Simulation summary

Task: estimate the HSE06 result for a neutral In-on-Au antisite in AuAg2In [P-3m1] (36-atom cell) (remark: doubtful).
Answer: DOS within ~0.4 eV of E_F 0.280 states/eV per atom

Q: What does r2SCAN give for Ni2CuAl [R-3m]?
A: The heat of formation is -0.05 eV atom⁻¹.
In experiments on Ni2CuAl (alloy, Pm-3m), the formation enthalpy is -155.6 kJ/mol (high-temperature direct reaction calorimetry).

Task: estimate the PBEsol result for ordered Ta0.5Nb0.5C [P4/nmm].
Answer: DOS within ~0.2 eV of E_F 0.327 states/eV per atom, Hill-averaged shear modulus G_H 234.2 GPa, polycrystalline Young's modulus (Hill) 569.0 GPa, second-order elastic constant C11 624.9 GPa, second-order elastic constant C12 249.5 GPa and second-order elastic constant C13 115.0 GPa

Task: estimate the rev-vdW-DF2 result for Ca2Hf2Ge2O9Cl [P1] (close pair) (remark: doubtful: it includes the strain energy of another functional's geometry).
Answer: pair interaction energy (negative = attractive) -2.878 eV

Q: What does r2SCAN give for the (010) face of CsAsH [C2/m] (11.3 Å film)?
A: The CBM depth below vacuum is 1.36 eV.

Q: What does r²SCAN-L give for Ge2SiC [Pm]?
A: The DOS within ~0.4 eV of E_F is 0.068 states/eV per atom.

Q: What does PBEsol give for a (110) film of Ir4Zn5 (about 11 Å thick ({100} on the underlying cubic axes), with Cd for the outermost Zn)?
A: The E_vac − E_F is 4.92 eV.

Q: What does HSE06 give for the (001) face of wolframite-type GaTaO4 [P2/c] (7.4 Å film)?
A: The CBM depth below vacuum is 3.23 eV.

Task: estimate the PBEsol result for the (001) face of monoclinic Y2O3 (5.6 Å film).
Answer: surface energy σ 1.92 J/m2
Experiment gives Y2O3 (monoclinic, C2/m) a mean surface energy of 2.78 J/m² (surface enthalpy).

Task: estimate the r2SCAN result for Pb at the Ti position (Pb_Ti) in AlB2-type TiB2 (1 in 8).
Answer: DOS within ~0.4 eV of E_F 0.215 states/eV per atom

Q: What does rVV10 give for a neutral Cu vacancy (V_Cu) (11-fold site) in Cu2Te [Cmcm] (36-atom cell)?
A: The DOS within ~0.4 eV of E_F is 0.459 states/eV per atom.

Q: What does PBEsol give for AlGaSbAs [Cmmm]?
A: The maximum zone-centre phonon frequency ω_max of the modelled cell is 360.4 1/cm and the mixing energy relative to Al2SbAs and Ga2SbAs in the Cmmm structure is 7.676 meV per atom.

Q: What does r²SCAN+rVV10 give for Ge substituting for Ga (next to 12 Fe and 2 Ga) in Fe13Ga3 [Amm2] (1 in 6)?
A: The DOS within ~0.4 eV of E_F is 0.517 states/eV per atom, the spin polarisation of the electronic states near the Fermi level is -36.29 %, the net magnetic moment of the simulation cell (spin only) is 67.6 Bohr magnetons and the maximum spin magnetic moment on a single atom is 2.808 Bohr magnetons.

Task: estimate the PBEsol result for a neutral Au vacancy in La2Au3Zn6 [P31m] (33-atom cell, from the pure elements).
Answer: E_f 1.51 eV

Task: estimate the HSE06 result for Hf3Ti2In3 [P6_3/mcm].
Answer: DOS within ~0.4 eV of E_F 0.731 states/eV per atom, Hill-averaged shear modulus G_H 59.19 GPa, polycrystalline Young's modulus (Hill) 151.7 GPa, second-order elastic constant C11 196.3 GPa, second-order elastic constant C12 101.9 GPa and second-order elastic constant C13 55.82 GPa

Task: estimate the HSE06 result for Cs2PdBi2 [Cmcm].
Answer: computed minimum direct band gap 1.279 eV